DFT results

| Crystal | Symmetry | Case | measured | Theory | Remark | Ionization potential [eV] |
|---|---|---|---|---|---|---|
| Ba2CrO3F | P4/nmm | (100) surface plane, 3.9-Å-thick slab | - | HISS | - | 4.46 |
| europium(II) hydride (EuH2) | Pnma | (010) surface plane, 7.3-Å-thick slab | - | PBEsol | - | 1.98 |
| CdZn3O4 | I-42m | (100) surface plane, 9.4-Å-thick slab | - | PBEsol | - | 6.43 |
| CsHg2InSe4 | I222 | (010) surface, 12.6 Å film | - | HSE06 | - | 6.31 |
| Sr2Zr3O8 | C2/m | (110) surface plane, 16.9-Å-thick slab | - | LDA | - | 5.56 |
| FrRuF6 | R-3m | (11-20) surface plane, 12.2-Å-thick slab | - | HSE06 | - | 9.41 |
| HgZn3STe3 | Amm2 | (010) surface, 17.0 Å film | - | r2SCAN | - | 5.43 |
| SbSeCl | R-3m | sheet, 1 layer | - | HSE06+D3 | doubtful | 7.06 |
| CaPS3 | C2/m | freestanding sheet, number of layers: 1 | - | LDA | - | 6.98 |
| Ba2AuP | Fm-3m | (110) surface plane, 11.0-Å-thick slab | - | PBEsol | - | 2.89 |
| germanium monoxide (GeO) | Pca21 | freestanding sheet, number of layers: 2 | - | r2SCAN+rVV10 | - | 5.56 |
| CsZnInP2 | C2/m | (110) surface, 11.9 Å film | - | r2SCAN+D3(BJ)-ATM | - | 3.20 |
| ZrSn2S4Se2 | C2/m | freestanding sheet, number of layers: 1 | - | r2SCAN+D3(BJ) | - | 6.61 |
| zirconium disulfide (ZrS2) | P21/m | (100) surface plane, 9.6-Å-thick slab | ZrS2 (P-3m1): ionisation energy = 6.9 eV (single crystal, (001) face, photoemission threshold) | r2SCAN+rVV10 | - | 6.27 |
| KScSe2 | R3m | (11-20) surface, 17.7 Å film | - | HSE06 | - | 4.83 |
| Sb2AsSe2 | C2/m | sheet, 1 layer | - | r2SCAN+D3(BJ) | - | 4.44 |